Simulation summary

Crystal	Space group	Case	Method	Remark	Result	experimental value
2H-ScCuO<sub>2</sub>	No. 194	point defect In<sub>Cu</sub>, 1 in 8	HSE06	-	calculated max. energy gap near E<sub>F</sub> 1.627 eV; calculated E<sub>LUMO</sub> − E<sub>HOMO</sub> 1.627 eV	undoped ScCuO2 (phase not stated): optical gap 3.3 eV
TiRh<sub>3</sub>	No. 194	(10-10) slab, 9.4 Å film	rev-vdW-DF2	-	density of states within about 0.2 eV of the Fermi energy 0.928 states/eV per atom	-
Sc<sub>3</sub>Ru<sub>2</sub>Al	No. 123	(101) slab, 12.3 Å film	HLE17	-	density of states within about 0.2 eV of the Fermi energy 0.666 states/eV per atom	-
Mg3AgCu2	P4/mmm	neutral C interstitial, 24-atom cell, from the pure elements	LDA	doubtful: it includes the strain energy of another functional's geometry	E<sub>form</sub> 2.0 eV	-
FeRh<sub>2</sub>Al<sub>8</sub>	-	(001) slab, about 11 Å thick (on the ordered crystal's own axes), with Ga for the outermost Al	PBEsol	-	density of states within about 0.2 eV of the Fermi energy 0.279 states/eV per atom; maximum atom-resolved spin moment 0.785 μB	-
BaN<sub>6</sub> (barium azide)	No. 11	point defect La<sub>Ba</sub>, 1 in 4	HSE06	doubtful: it includes the strain energy of another functional's geometry	ΔE<sub>sub</sub> 1.6 eV	-
PtPd3	P-6m2	Au substituting for Pt, 25% Au	mBEEF	-	density of states within about 0.4 eV of the Fermi energy 1.594 states/eV per atom	-
YSbS3	P21/m	(010) surface, 12.2 Å film	vdW-DF3-opt1	-	ionization potential (IP) 5.2 eV	-
Ba<sub>3</sub>Al<sub>2</sub>Ge<sub>4</sub>	No. 12	-	PBEsol	-	lowest zone-center optical phonon frequency (negative if imaginary) 55.49 cm^-1	-
double perovskite strontium aluminum tantalate	No. 225	-	HSEsol	-	calculated max. energy gap near E<sub>F</sub> 5.248 eV; calculated E<sub>LUMO</sub> − E<sub>HOMO</sub> 5.248 eV	-
Pt2Ni2GeSi	P4mm	-	r²SCAN	-	density of states within about 0.4 eV of the Fermi energy 0.190 states/eV per atom	-
ZrTa<sub>2</sub>WC<sub>4</sub>	No. 119	(100) slab, 11.2 Å film	r²SCAN	-	E<sub>vac</sub> − E<sub>F</sub> 3.4 eV	-
HfMoN2	P-6m2	neutral Hf vacancy, 32-atom cell	r²SCAN	-	density of states within about 0.4 eV of the Fermi energy 0.333 states/eV per atom	-
ordered ZrIn<sub>0.5</sub>Al<sub>0.5</sub>	No. 119	-	HISS	-	density of states within about 0.4 eV of the Fermi energy 0.348 states/eV per atom	-
Cd<sub>2</sub>HgSSe<sub>2</sub>	No. 156	(11-20) slab, 6.4 Å film	HSE06	-	calculated band-gap energy 2.1 eV	-
CuPdBiSe<sub>3</sub>	No. 19	-	HSE06	-	average volume per atom 24 Å³/atom	volume 22.66 Å³/atom (diffraction)